Crystal & Space group & System & Method & Result & measured \\
\hline
CoNi₃Si₈ (cobalt nickel silicide) & P4/mmm & - & PBE & lattice constant a 3.834 Å; lattice constant c 10.78 Å; density 4.818 g/cm³; mean distance to the nearest neighbour 2.329 Å; shortest distance from Co to its first shell of neighbours 2.325 Å; longest distance from Co to its first shell of neighbours 2.325 Å & - \\
ordered Ge₀.₂₅Si₀.₇₅O₂ & P2/m & (010) in-plane biaxial strain of -2% & PBEsol & lattice constant a 4.163 Å; lattice constant b 2.762 Å; lattice constant c 8.350 Å; density 4.927 g/cm³; mean distance to the nearest neighbour 1.774 Å; shortest distance from Ge to its first shell of neighbours 1.841 Å & - \\
Pb2SnTiO6 & Pmm2 & +1.6% biaxial strain in the (001) plane & PBE & lattice constant a 3.937 Å; lattice constant b 7.871 Å; lattice constant c 4.745 Å; density 7.645 g/cm³; mean distance to the nearest neighbour 2.050 Å; shortest distance from Ti to its first shell of neighbours 1.734 Å & - \\
GaAl₂PAs₂ & I4̄m2 & pressurized to 2 GPa & r2SCAN & lattice constant a 3.936 Å; lattice constant c 16.66 Å; density 3.918 g/cm³; mean distance to the nearest neighbour 2.400 Å; mean distance from the Ga site to its 4 nearest neighbours 2.426 Å & - \\
CuSn₂ZnO₄ (copper tin zinc oxide) & P4mm & - & r²SCAN+rVV10 & lattice constant a 3.804 Å; lattice constant c 7.797 Å; density 6.332 g/cm³; mean distance to the nearest neighbour 2.030 Å; shortest distance from O to its first shell of neighbours 1.931 Å; longest distance from O to its first shell of neighbours 2.186 Å & - \\
α-sodium azide & - & pressurized to 6 GPa & PBEsol & lattice constant a 5.582 Å; lattice constant b 3.462 Å; lattice constant c 4.909 Å; density 2.303 g/cm³; mean distance to the nearest neighbour 1.466 Å; shortest distance from Na to its first shell of neighbours 2.333 Å & NaN3 (C2/m): a = 6.211, b = 3.658, c = 5.323 Å (on the paper's own axes); NaN3 (F5_1, trigonal, R-3m) at ambient pressure: density 1.846 g/cm³ \\
TiVSi₄ (titanium vanadium silicide) & F222 & (100) in-plane biaxial strain of +1% & r2SCAN & lattice constant a 4.651 Å; lattice constant b 8.172 Å; lattice constant c 8.490 Å; density 4.346 g/cm³; mean distance to the nearest neighbour 2.502 Å; shortest distance from Si to its first shell of neighbours 2.488 Å & - \\
CuMn2AsSe4 & Cm & - & PBEsol & lattice constant a 13.89 Å; lattice constant b 4.032 Å; lattice constant c 6.452 Å; density 5.204 g/cm³; mean distance to the nearest neighbour 2.405 Å; β of the conventional cell 94.90 ° & - \\
MgPbSSe & R3m & - & PBE & lattice constant a 4.035 Å; lattice constant c 20.29 Å; density 5.963 g/cm³; mean distance to the nearest neighbour 2.796 Å & - \\
zinc-blende HgSe & F-43m & at 0.5 GPa & PBEsol & lattice constant a 6.112 Å; density 8.135 g/cm³; mean distance to the nearest neighbour 2.646 Å; shortest distance from Hg to its first shell of neighbours 2.646 Å; longest distance from Hg to its first shell of neighbours 2.646 Å; change in volume -0.938 % & HgSe (cubic, F-43m) at ambient pressure: density 8.26 g/cm³; HgSe (zinc blende, F-43m) at ambient pressure: a = 6.07 Å (300 K) \\
Ta-W-Mo compound TaW₂Mo₂ & I4/mmm & - & PBE & lattice constant a 3.193 Å; lattice constant c 16.06 Å; density 15.02 g/cm³; mean distance to the nearest neighbour 2.751 Å & - \\
B₂NP & R3m & - & PBEsol & lattice constant a 2.893 Å; lattice constant c 14.41 Å; density 3.175 g/cm³; mean distance to the nearest neighbour 1.684 Å; shortest distance from P to its first shell of neighbours 1.846 Å; longest distance from P to its first shell of neighbours 1.960 Å & - \\
Pb₂SbNbO₆ & Amm2 & - & PBEsol & lattice constant a 6.029 Å; lattice constant b 3.976 Å; lattice constant c 12.97 Å; density 7.746 g/cm³; mean distance to the nearest neighbour 2.062 Å; shortest distance from Sb to its first shell of neighbours 2.014 Å & - \\
Ni-Au-Sn compound NiAuSn₈ & C222 & - & LDA & lattice constant a 6.336 Å; lattice constant b 11.34 Å; lattice constant c 6.365 Å; density 8.753 g/cm³; mean distance to the nearest neighbour 2.687 Å & - \\
GeBi₂Te₄ & R3m & - & rVV10 & lattice constant a 4.424 Å; lattice constant c 42.29 Å; density 6.957 g/cm³; mean distance to the nearest neighbour 3.076 Å & GeBi2Te4 (hexagonal, R-3m): density 7.54 g/cm³ \\
YSc₄GaN₆ (yttrium scandium gallium nitride) & Cm & (100) in-plane biaxial strain of +1% & r2SCAN & lattice constant a 10.20 Å; lattice constant b 4.604 Å; lattice constant c 6.506 Å; density 4.877 g/cm³; mean distance to the nearest neighbour 2.187 Å; shortest distance from N to its first shell of neighbours 2.142 Å & - \\
InAl3O6 & Cm & -1.6% biaxial strain in the (001) plane & PBEsol & lattice constant a 10.87 Å; lattice constant b 2.923 Å; lattice constant c 6.416 Å; density 4.921 g/cm³; mean distance to the nearest neighbour 1.869 Å; shortest distance from In to its first shell of neighbours 2.006 Å & - \\
PbHgSSe & R3m & pressurized to 2 GPa & PBEsol & lattice constant a 4.079 Å; lattice constant c 19.54 Å; density 9.179 g/cm³; mean distance to the nearest neighbour 2.810 Å; shortest distance from Se to its first shell of neighbours 2.831 Å; longest distance from Se to its first shell of neighbours 2.979 Å & - \\
Ga₂Al₃P₂As₃ & R3m & - & PBEsol & lattice constant a 3.951 Å; lattice constant c 48.36 Å; density 3.863 g/cm³; mean distance to the nearest neighbour 2.404 Å; shortest distance from As to its first shell of neighbours 2.430 Å; longest distance from As to its first shell of neighbours 2.457 Å & - \\
Ca₂Co₁₂As₇ (calcium cobalt arsenide) & P3̄ & - & PBE & lattice constant a 9.417 Å; lattice constant c 3.696 Å & - \\
Ni-Ga-Bi compound Ni₂GaBi & Pmn2₁ & - & PBE & lattice constant a 4.053 Å; lattice constant b 6.236 Å; lattice constant c 5.171 Å; density 10.06 g/cm³; mean distance to the nearest neighbour 2.539 Å; shortest distance from Bi to its first shell of neighbours 2.753 Å & - \\
Gd₃Pt₂Ga₅Ge₄ (gadolinium platinum gallium germanide) & Immm & - & PBE+U & lattice constant a 4.228 Å; lattice constant b 10.43 Å; lattice constant c 12.36 Å & - \\
ordered InSe₀.₅S₀.₅ & P6̄m2 & (0001) in-plane biaxial strain of +3% & PBE+D3(BJ) & lattice constant a 4.064 Å; lattice constant c 16.04 Å; density 4.932 g/cm³; mean distance to the nearest neighbour 2.619 Å; shortest distance from In to its first shell of neighbours 2.577 Å; longest distance from In to its first shell of neighbours 2.799 Å & - \\
Mg2Zn3S4Se & R3m & +4.5% uniaxial strain along [11-20] & PBE & lattice constant a 3.946 Å; lattice constant c 48.24 Å; density 3.359 g/cm³; mean distance to the nearest neighbour 2.400 Å; shortest distance from S to its first shell of neighbours 2.357 Å; longest distance from S to its first shell of neighbours 2.470 Å & - \\
PdNi3Ge2Si2 & Pm & -1% biaxial strain in the (001) plane & PBE & lattice constant a 5.340 Å; lattice constant b 3.411 Å; lattice constant c 5.989 Å; density 7.367 g/cm³; mean distance to the nearest neighbour 2.346 Å; shortest distance from Ge to its first shell of neighbours 2.320 Å & - \\
ordered PbS₀.₅Se₀.₅ & R3̄m & pressurized to 1.5 GPa & PBEsol & lattice constant a 4.212 Å; lattice constant c 20.61 Å; density 8.267 g/cm³; mean distance to the nearest neighbour 2.958 Å; shortest distance from S to its first shell of neighbours 2.938 Å; longest distance from S to its first shell of neighbours 2.938 Å & - \\
Eu-Fe-Ga compound EuFe₂Ga₉ & P6/mmm & - & PBE+U & lattice constant a 8.005 Å; lattice constant c 3.840 Å & - \\
Co-Ni-Ag compound Co₂NiAg & P3m1 & +0.5% uniaxial deformation along [0001] & PBEsol & lattice constant a 2.573 Å; lattice constant c 16.92 Å; density 9.741 g/cm³; mean distance to the nearest neighbour 2.469 Å; shortest distance from Ag to its first shell of neighbours 2.573 Å; longest distance from Ag to its first shell of neighbours 2.754 Å & - \\
Hf-Ta-Fe compound HfTaFe₄ & P6₃mc & (0001) in-plane biaxial strain of +0.75% & PBE & lattice constant a 4.900 Å; lattice constant c 7.898 Å; density 11.79 g/cm³; mean distance to the nearest neighbour 2.563 Å; shortest distance from Hf to its first shell of neighbours 2.834 Å; longest distance from Hf to its first shell of neighbours 2.994 Å & - \\
SiGe5N8 & Pm & -0.75% uniaxial strain along [001] & r2SCAN & lattice constant a 7.973 Å; lattice constant b 3.054 Å; lattice constant c 7.921 Å; density 4.983 g/cm³; mean distance to the nearest neighbour 1.803 Å; shortest distance from N to its first shell of neighbours 1.731 Å & - \\
hcp zinc & - & -1% uniaxial deformation along [0001] & PBEsol & lattice constant a 2.613 Å; lattice constant c 4.749 Å; density 7.735 g/cm³; mean distance to the nearest neighbour 2.613 Å; shortest distance from Zn to its first shell of neighbours 2.613 Å; longest distance from Zn to its first shell of neighbours 2.813 Å & unstrained Zn (distorted hcp, P63/mmc): density 7.14 g/cm³ (298 K); unstrained Zn (hcp, P63/mmc): a = 2.66, c = 4.94 Å (298 K) \\
pyrite-type magnesium ditelluride & - & (111) in-plane biaxial strain of +1.5% & PBEsol & lattice constant a 7.044 Å; density 5.314 g/cm³; mean distance to the nearest neighbour 2.830 Å; shortest distance from Mg to its first shell of neighbours 2.940 Å; longest distance from Mg to its first shell of neighbours 2.965 Å; strain normal to the (111) plane -1.108 % & unstrained MgTe2 (Pa-3): a = 7.025 Å (diffraction) \\